Computed values

| Compound | Symmetry | Case | Method | Remark | ab-plane electron-phonon resistivity at 300 K [uOhm cm] | c-axis ρ_e-ph at 300 K [uOhm cm] | e-ph coupling constant | Electronic MFP λ_e (T = 300 K) [nm] | experimental value |
|---|---|---|---|---|---|---|---|---|---|
| Sc4Ir2Au intermetallic | No. 166 | - | r2SCAN | - | 17.66 | 19.45 | 0.221 | 9.856 | - |
| Pt3Cu intermetallic | No. 139 | - | PBEsol | - | 18.21 | 27.48 | 0.458 | 5.487 | - |
| Sr2RhZn intermetallic | No. 160 | - | r2SCAN | - | 14.85 | 21.62 | 0.241 | 11.05 | - |
| SrMg2InGe | I4mm | - | r2SCAN | - | 12.89 | 38.09 | 0.230 | 15.69 | - |
| Ni2AuIn intermetallic | No. 123 | - | r2SCAN | doubtful | 14.19 | 8.841 | 0.121 | 19.57 | - |
| vanadium copper carbide (V2CuC) | No. 160 | in the V2RhC lattice | r2SCAN | - | 61.48 | 62.78 | 0.915 | 1.593 | - |
| TaGeSi | No. 123 | - | PBEsol | - | 9.695 | 13.98 | 0.273 | 13.22 | TaGeSi (P6222): resistivity = 60 μΩ cm (298 K) |
| NiTeSe | No. 156 | in the PdTeSe lattice | PBEsol | - | 28.55 | 35.69 | 0.503 | 5.305 | - |
| Y2Sc2CSb2 | I4/mmm | - | r2SCAN | - | 72.56 | 103.7 | 0.549 | 2.392 | - |
| Sr2Si3Al | No. 187 | in the Sr2Ga3Al lattice | r2SCAN | - | 44.30 | 149.9 | 0.985 | 3.413 | - |
| IrCu2Zn intermetallic | No. 139 | in the IrRh2Zn lattice | r2SCAN | - | 14.57 | 17.20 | 0.286 | 7.836 | - |
| PdCu intermetallic | No. 166 | in the PdAg lattice | PBEsol | - | 5.354 | 5.160 | 0.183 | 18.46 | unstrained PdCu (Pm-3m): resistivity = 5.48 μΩ cm (polycrystal, 295 K, resistometry) |
| titanium aluminum antimonide (Ti2AlSb3) | No. 115 | - | r2SCAN | - | 26.67 | 153.8 | 0.361 | 6.424 | - |
| NaGa4 | I4/mmm | - | r2SCAN | - | 9.995 | 49.94 | 0.381 | 14.19 | - |
| magnesium rhodium aluminum silicide (Mg3RhAl3Si2) | No. 189 | - | r2SCAN | - | 19.00 | 16.00 | 0.468 | 7.790 | - |
| SrAl2 intermetallic | No. 129 | - | r2SCAN | doubtful | 34.77 | 325.2 | 0.428 | 11.56 | - |
| PtNiAl2 | I-4m2 | - | r2SCAN | - | 8.923 | 16.78 | 0.312 | 15.74 | - |
| YScHf | I4mm | - | r2SCAN | doubtful | 117.7 | 266.9 | 1.463 | 1.322 | - |
| Pt2Au | I4/mmm | on the lattice of Pt2Pd | r2SCAN | - | 8.178 | 9.039 | 0.340 | 9.962 | - |
| Hf2CS MAX phase | - | - | r2SCAN | - | 11.77 | 23.73 | 0.154 | 22.01 | - |
| Zr2CSn | R-3m | on the lattice of Ti2CSn | r2SCAN | - | 11.29 | 18.59 | 0.325 | 11.71 | - |
| zirconium niobium titanium nitride (ZrNbTiN3) | No. 182 | - | r2SCAN | - | 63.06 | 42.34 | 0.756 | 2.301 | - |
| NiAs-type TiAs | No. 194 | - | r2SCAN | - | 48.92 | 21.17 | 0.337 | 4.089 | - |
| Cd3Pd intermetallic | No. 139 | - | PBEsol | - | 6.232 | 8.899 | 0.303 | 16.00 | - |